{"formula": "VO(H₂PO₂)₂·H₂O", "sg": "C2/c, #15", "xc": "r2SCAN+U+rVV10", "formation energy from the elements [eV atom⁻¹]": -1.38}
{"formula": "PtGeSe₄", "sg": "C2/m, #12", "xc": "r2SCAN+rVV10", "effective hole mass m_h along the reciprocal axis a* [mₑ]": 0.21, "hole effective mass along [001] [mₑ]": 1.2, "m_h* (∥ b) [mₑ]": 1.8}
{"formula": "gold ruthenium fluoride (AuRuF₆)", "sg": "C2/m, #12", "xc": "r2SCAN+rVV10", "electron effective mass along a [mₑ]": 2.5, "electron effective mass along the b axis [mₑ]": 21}
{"formula": "Ca₂BiO₆As", "sg": "Cmc2₁, #36", "xc": "r2SCAN meta-GGA", "band gap E_g neglecting spin-orbit coupling (r2SCAN) [eV]": 3.80}
{"formula": "MgPt(BO3)2", "sg": "R-3", "xc": "r2SCAN shifted to the HSE06 gap", "E_onset (direct absorption, α = 1/μm) [eV]": 4.29, "calculated onset–gap separation (E_onset − E_gap) [eV]": 0.18, "E_onset (direct absorption, α = 10/μm) [eV]": 4.44, "α_dir(589 nm) [per μm]": 0.00, "ideal solar conversion efficiency of a 0.5 micron thick PV cell without phonon-assisted absorption [%]": 0.0}
{"formula": "Zn-Ga-Al compound ZnGa₂Al₄", "sg": "P2₁/m, #11", "xc": "r2SCAN meta-GGA", "number of 3p electrons per aluminum atom in filled states": 2.1, "Al 3p-band center vs. E_F (occupied states) [eV]": -4.43}
{"formula": "ordered Sr₀.₅Ca₀.₅RuO₄", "sg": "P-3m1, #164", "xc": "r2SCAN meta-GGA", "conduction-band effective mass parallel to the ab plane [mₑ]": 4.8, "electron effective mass along c [mₑ]": 23}
{"formula": "C₈H₇BrO₂", "sg": "P2₁, #4", "measured": "volume = 11.03 Å³/atom (298 K, diffraction)", "xc": "r2SCAN+rVV10", "V/N [Å³ per atom]": 10.2}
{"formula": "iridium indium silicide (Ir₂InSi₂)", "sg": "I4/mmm, #139", "xc": "r2SCAN meta-GGA", "Re ε_r at 633 nm wavelength": 0.58, "imaginary dielectric function ε_2(633 nm)": 10}
{"formula": "C14H23NOSi", "sg": "P-1", "xc": "r2SCAN+rVV10", "⟨V_Bader⟩(N) [Å³]": 22.5, "⟨V_Bader⟩(H) [Å³]": 7.0, "⟨V_Bader⟩(Si) [Å³]": 4.1, "⟨V_Bader⟩(C) [Å³]": 9.0, "⟨V_Bader⟩(O) [Å³]": 14.5}
{"formula": "lutetium oxyselenide", "sg": "P-3m1, #164", "xc": "r2SCAN meta-GGA", "in-plane (ab) hole effective mass [mₑ]": 0.50, "hole effective mass along [001] [mₑ]": 5.5}
{"formula": "ordered KCuSe₀.₅S₀.₅", "sg": "Amm2, #38", "xc": "r2SCAN+rVV10", "EFG V_zz (Cu) [×10²¹ V/m²]": -8.77, "EFG asymmetry (Cu)": 0.07, "absolute value of the nuclear quadrupole coupling constant of copper [MHz]": 46.6, "max. NQR freq. (Cu) [MHz]": 23.3, "EFG V_zz (Se) [×10²¹ V/m²]": -12.5, "EFG asymmetry (Se)": 0.90}
{"formula": "Ag2CoV2Se6", "sg": "C2/m", "xc": "r2SCAN meta-GGA", "formation energy from the elements [eV atom⁻¹]": -0.53}
{"formula": "V4AlC2S", "sg": "P-6m2", "xc": "r2SCAN meta-GGA", "total magnetic moment per atom [μB per atom]": 0.00}
{"formula": "Ba2PtGa5", "sg": "Cmcm", "xc": "r2SCAN meta-GGA", "partial DOS of Ba 5d states at E_F per eV and Ba atom": 0.24, "partial DOS of Pt 5d states at E_F per eV and Pt atom": 0.13, "partial DOS of Ga 4s states at E_F per eV and Ga atom": 0.033, "partial DOS of Ga 4p states at E_F per eV and Ga atom": 0.26}
{"formula": "Pt-Cu-Ga compound Pt₂Cu₃Ga₈", "sg": "Cmmm, #65", "xc": "r2SCAN meta-GGA", "unscreened free-carrier plasma energy ħω_p [eV]": 6.23, "lowest principal unscreened plasma frequency [eV]": 5.55, "position of the lowest plasmon resonance [eV]": 15.10, "−ε_1/ε_2 at 633 nm": 0.39, "fraction of incident sunlight absorbed by an opaque specimen [%]": 29, "visible light transmittance of a 10 nm film [%]": 19}